Computed values

At the DFT-PBE level, tetragonal Ge2 Nb1 O6 Zr1 (P4/mmm, No. 123) shows a density of states within about 0.2 eV of the Fermi level of 0.369 states/eV per atom.

At the DFT-PBE level, orthorhombic O6 Pb2 Ti1 Zr1 (Pmm2, No. 25) shows a static permittivity of 142.0. In experiments on PbZr0.5Ti0.5O3 (alloy, P4mm), the static permittivity is 641 (298 K, capacitance bridge).

At the DFT (LDA) level, cubic Nb1 W3 (Pm-3m, No. 221) (at the lattice parameters of NbZn3) shows a density of states within about 0.2 eV of the Fermi level of 1.232 states/eV per atom and a mean Fermi velocity of 4.246 10⁵ m/s.

According to DFT-PBE, monoclinic ordered Ge0.25Si0.75O2 (P2/m, No. 10) has a lattice constant a of 4.291 Å, a lattice constant b of 2.747 Å, a lattice constant c of 8.607 Å, a density of 4.663 g/cm³, a mean distance to the nearest neighbour of 1.803 Å and a β of the conventional cell of 90.29 °.